With DFT-PBEsol, we obtain for TlCdInBr6 in P312 a lowest optical-branch frequency at the BZ center (negative for an imaginary mode) of 24.29 cm-1. Calculations on In3AlO6 in P-6m2 with SevenNet-0 (machine-learned potential) yield a GH of 53.78 GPa, a Young's modulus (Voigt–Reuss–Hill average) of 145.1 GPa, an elastic constant C11 of 238.2 GPa, an elastic constant C12 of 155.2 GPa, an elastic constant C13 of 108.8 GPa and an elastic constant C33 of 229.3 GPa. With r2SCAN+SOC, we obtain for the (10-10) surface of MgLaPd in P-62m (6.6 Å film) a density of states within about 0.2 eV of the Fermi energy of 0.841 states/eV per atom. Calculations on neutral interstitial N in Ti4SiN2 in Cmcm (42 atoms per supercell, pure elements as reference) with MACE-MPA-0 (machine-learned potential) yield a defect formation enthalpy ΔHf of -1.15 eV. Calculations on Sc6Pb2S in P-3m1 with MACE-MPA-0 (machine-learned potential) yield a K0 of 66 GPa. With DFT-PBEsol, we obtain for neutral antisite Al on the Ti sublattice (next to 6 Al, 4 Pd and 4 Ti) in Ti3Pd2Al2 in R-3m (28 atoms per supercell, pure elements as reference) a defect formation enthalpy ΔHf of -0.52 eV. With DFT (LDA), we obtain for ScBiSb2Se6 in Cm a K0 of 41 GPa. With DFT-PBEsol, we obtain for RbSbS2 in P-1 a volume of 29.2 Å^3/atom. As measured, RbSbS2 (P1) has a volume of 29.52 Å³/atom (diffraction). Calculations on K3InF4 in R3m with hybrid DFT (HSE06) yield a calculated electronic band gap of 3.78 eV. Calculations on Te replacing Sb in Al8PAs6Sb in Pmm2 (sublattice concentration 1/4) with DFT (r2SCAN) (remark: doubtful) yield a substitutional energy of 0.32 eV. With DFT-PBEsol, we obtain for the (001) surface of NbIrB3 in Cmcm (9.5 Å film) an E_vac − EF of 5.19 eV. Calculations on neutral interstitial F in KSnFBr2 in P2_1/m (periodic cell with 30 atoms) with r2SCAN+D3(BJ) yield a largest host-atom relaxation distance of 0.794 Å.